Task: estimate the r2SCAN meta-GGA result for Y15FeGe16O56 (No. 8).
Answer: theoretical density 5.91 g/cc, energy relative to the most stable decomposition products 4 meV atom⁻¹ and crystal binding energy relative to isolated atoms 6.05 eV per atom

Q: What does r2SCAN+rVV10 give for cubic ScB12?
A: The shear modulus is 203 GPa and the Young's modulus (Y) is 468 GPa.

Task: estimate the r2SCAN meta-GGA result for Mn5Fe (No. 65).
Answer: shear modulus 58 GPa and Young's modulus (Y) 140 GPa

Task: estimate the r2SCAN meta-GGA result for a neutral vacant scandium site in Sc4MgPt5 (No. 123).
Answer: total magnetic moment difference (cell with one vacancy minus perfect cell) 0.00 μ_B

Task: estimate the r2SCANh result for Zn8InO5(BO3)2(OH)3 (No. 5).
Answer: calculated direct band gap 3.27 eV, calculated band gap with SOC 3.21 eV, theoretical density 4.19 g/cc and energy relative to the most stable decomposition products 135 meV atom⁻¹

Q: What does r2SCAN+rVV10 give for a neutral Cd vacancy in AgCd2AlTe4 (I-42m) (Cd-rich)?
A: The formation energy E_f is 2.46 eV.

Q: What does r2SCAN meta-GGA give for T1-phase NaNbO3 (No. 63)?
A: The volume per atom is 11.8 Å3/atom.
Experimentally, NaNbO3 (Pbcm) has a volume of 11.88 Å³/atom (diffraction).

Q: What does r2SCANh give for PbZn15Si8O32 (No. 1)?
A: The volume per atom is 12.7 Å3/atom.

Task: estimate the r2SCAN+rVV10 result for AgInTeSe (I212121).
Answer: compression modulus 48 GPa

Task: estimate the r2SCAN+rVV10 result for Bi3SbSe6 (No. 166).
Answer: theoretical density 7.10 g/cc, energy relative to the most stable decomposition products 4 meV atom⁻¹ and crystal binding energy relative to isolated atoms 3.06 eV per atom

Task: estimate the r2SCANh result for Cu16InGa15Te16S16 (P1).
Answer: calculated band-gap energy 1.57 eV

Q: What does r2SCAN meta-GGA give for Sc4CuGa3 (No. 166)?
A: The ΔEf is -0.56 eV per atom.

Task: estimate the r2SCAN meta-GGA result for Cu2BeGeSe4 (No. 121).
Answer: volume per atom 20.3 Å3/atom

Q: What does r2SCAN+D4 give for TiNb2Te6 (No. 12)?
A: The shear modulus is 21 GPa and the Young's modulus (Y) is 49 GPa.

Q: What does r2SCAN+rVV10 give for Tl2Mo2TeO9 (No. 15)?
A: The compression modulus is 37 GPa.

Task: estimate the r2SCAN meta-GGA result for the (101) surface of Zn8AlSi7Sb16 (I-4).
Answer: surface energy σ 0.64 J/m²

Q: What does r2SCAN meta-GGA give for ErY3Ti4Si2O18 (No. 4)?
A: The ΔEf is -3.55 eV per atom.

Task: estimate the r2SCAN meta-GGA result for V4AlC3 MAX phase.
Answer: area fraction of {0001} facets in the Wulff shape 19 %

Q: What does r2SCAN+U give for bromine at an interstitial site in BaLa8CoSi6O26 (No. 143)?
A: The excess volume of the cell with one added Br atom over the pristine cell is 21.0 Å³ and the M_tot(host cell + one Br atom) − M_tot(host cell) is -1 μ_B.

Task: estimate the r2SCAN+rVV10 result for CuGa5Te8 (No. 111).
Answer: volume per atom 29.7 Å3/atom

Q: What does r2SCAN, harmonic give for Y3Zr2N4 (No. 12)?
A: The softest optical mode frequency at the Γ point (r2SCAN, negative for an unstable mode) is 140 1/cm, the ω_max(Γ) (r2SCAN, no LO-TO splitting) is 527 1/cm, the min. cell-doubling phonon freq. (r2SCAN, imaginary as negative) is 79 1/cm, the frequency of the leading phonon instability in r²SCAN (negative, 0 if no mode is unstable) is 0 1/cm, the highest r2SCAN phonon frequency is 530 1/cm and the average phonon frequency ⟨ω⟩ calculated with r2SCAN is 293 1/cm.

Task: estimate the r2SCAN meta-GGA result for the (10-11) surface of Nb5Ga4 (No. 193).
Answer: surface energy σ 2.15 J/m²

Q: What does an estimate of Ce³⁺'s light (PBEsol ΔSCF and a learned potential's force constants) give for calcite CaCO3 (No. 167)?
A: The estimated Ce³⁺ Stokes shift is 0.31 eV and the est. emission FWHM per band (Ce³⁺ doublet, 300 K) is 225 meV.

Q: What does HSE06 hybrid DFT give for Bi24RuAs7S48 (No. 1)?
A: The calculated band-gap energy is 1.27 eV.